Benchmark for Ce3Sn (Pm-3m)

Volume
- measured: 29.90 Å³/atom (diffraction)
- calculated, PBE: 27.65 Å³/atom
- calculated, PET-OMat-S (machine-learned potential): 27.64 Å³/atom
- calculated, PBEsol: 25.66 Å³/atom
- calculated, SevenNet-l3i5 (machine-learned potential): 27.67 Å³/atom
- calculated, r²SCAN: 28.94 Å³/atom

Band gap
- measured: 0 eV (Cu3Au type, a metal, no gap)
- calculated, WC: 0.00 eV
- calculated, PBE: 0.00 eV
- calculated, LDA: 0.00 eV
- calculated, r²SCAN: 0.00 eV
- calculated, PBEsol: 0.00 eV

Lattice constant a
- measured: 4.927 Å (diffraction)
- calculated, PBEsol: 4.682 Å
- calculated, PBE: 4.8 Å